According to DFT-PBEsol, GeCdZn5Se7 [No. 160] has a theoretical minimum direct energy gap of 0.679 eV. According to vdW-DF3-opt1, KAlO2 [No. 5] has a theoretical minimum direct energy gap of 3.485 eV. According to DFT-HSE06, MgTl2SiTe4 [I-42m] (+1.5% uniaxial strain along [100]) has a theoretical minimum direct energy gap of 1.178 eV, a ΔE vs. the undeformed cell of 0.536 meV per atom and a uniaxial stress (tension positive) of 0.346 GPa. At the DFT-HSE06 level, In7P2As5 [No. 160] shows a theoretical minimum direct energy gap of 0.606 eV. According to BLYP+U, chalcopyrite ZnSnN2 (at 7.5 gigapascals) has a theoretical minimum direct energy gap of 0.304 eV. According to HISS, BiGaO3 [No. 8] (at 6 gigapascals) has a theoretical minimum direct energy gap of 4.457 eV. According to DD-r2SCANH, Al2O3 [No. 36] (+1% biaxial strain parallel to (001)) has a theoretical minimum direct energy gap of 8.349 eV. Measurements on unstrained Al2O3 (α, R-3c) find a band gap of 8.8 eV (300 K). At the DFT-HSE06 level, Li4AgAu3S4 [No. 12] shows a theoretical minimum direct energy gap of 2.239 eV. At the PBE0 level, Ba2SrBr6 [No. 189] shows a theoretical minimum direct energy gap of 5.496 eV. According to DFT-PBEsol, SnSi2Ge3 [No. 119] (remark: doubtful: the gap is so narrow that the bands may be crossed or inverted) has a theoretical minimum direct energy gap of 0.134 eV. At the DFT-HSE06 level, CaC2 [No. 136] shows a theoretical minimum direct energy gap of 3.536 eV. According to DSH, LaHAt2 [No. 194] has a theoretical minimum direct energy gap of 4.255 eV. According to DFT-PBEsol, AcCuOTe [No. 129] has a theoretical minimum direct energy gap of 1.017 eV. According to DFT-HSE06, Ga4AsPSb2 [I-4] (+1.5% uniaxial strain along [100]) has a theoretical minimum direct energy gap of 1.150 eV, a ΔE vs. the undeformed cell of 1.402 meV per atom and a uniaxial stress (tension positive) of 1.212 GPa. According to r2SCAN0, C3IN [No. 11] (at 3 gigapascals) has a theoretical minimum direct energy gap of 4.732 eV. According to GW (G0W0 from PBEsol), BaCa2S3 [Immm] has a theoretical minimum direct energy gap of 3.335 eV. According to LDA (VWN), Cs2KLa3Te6 [C2/m] has a theoretical minimum direct energy gap of 1.858 eV. According to GW (G0W0 from PBE), Sc3InN4 [I4/mmm] (at 1.5 GPa) has a theoretical minimum direct energy gap of 1.732 eV. According to HISS, HgBe3S3Se [R3m] has a theoretical minimum direct energy gap of 2.642 eV. At the HSE06+D3(BJ) level, ordered Ge0.5Si0.5C [No. 187] (+1% [11-20] uniaxial strain) shows a theoretical minimum direct energy gap of 2.303 eV, a ΔE vs. the undeformed cell of 2.004 meV per atom and a uniaxial stress (tension positive) of 4.612 GPa. According to DFT-HSE06, Rb2LiAlF6 [No. 164] (-1% biaxial strain parallel to (11-20)) has a theoretical minimum direct energy gap of 9.225 eV, a ΔE vs. the undeformed cell of 0.634 meV per atom and an average in-plane stress (tensile positive) of -0.681 GPa. At the DFT-HSE06 level, Sr2ScO3H [No. 107] (same cell size and shape as Sr2AlO3H) shows a theoretical minimum direct energy gap of 5.740 eV. At the DFT-HSE06 level, CsScO2 [No. 194] (same cell size and shape as CsLuO2) shows a theoretical minimum direct energy gap of 4.194 eV. At the TASK level, ZnWO4 [No. 13] (-2% [010] uniaxial strain) shows a theoretical minimum direct energy gap of 3.856 eV. At the DFT-HSE06 level, RbCsMgBrCl3 [No. 107] (+3% biaxial strain parallel to (001)) shows a theoretical minimum direct energy gap of 5.713 eV, a ΔE vs. the undeformed cell of 6.601 meV per atom and an average in-plane stress (tensile positive) of 1.018 GPa. At the DD-r2SCANH level, ordered Mg0.2Zn0.8S0.2Se0.8 [No. 119] shows a theoretical minimum direct energy gap of 3.217 eV. According to DFT-HSE06, B4PAsSb2 [No. 121] (+1.5% biaxial strain parallel to (001)) has a theoretical minimum direct energy gap of 1.327 eV. At the GW (G0W0 from HSE06) level, FeSi2 [No. 136] (same cell size and shape as FeGe2) shows a theoretical minimum direct energy gap of 1.543 eV. When unstrained FeSi2 (β, Cmce) is measured, the smallest direct gap is 0.85 eV. At the DFT-HSE06 level, Ag3SbTe3 [No. 161] shows a theoretical minimum direct energy gap of 1.606 eV and a harmonic average of the effective mass of holes over crystal directions of 0.459 m_0. According to r2SCAN+SOC, SnHf2S2Se4 [No. 5] has a theoretical minimum direct energy gap of 0.753 eV. According to DFT-PBEsol, ordered Mg0.5Zn0.5O [No. 186] (at 3 gigapascals) has a theoretical minimum direct energy gap of 1.677 eV. In the lab, Mg0.5Zn0.5O (alloy, P63mc) shows a band gap of 4.5 eV (film). At the DFT-HSE06 level, PbSbO2Br [No. 107] shows a theoretical minimum direct energy gap of 3.107 eV. As measured, PbSbO2Br (alloy, I4/mmm) has a band gap of 2.67 eV (UV/Vis diffuse reflectance).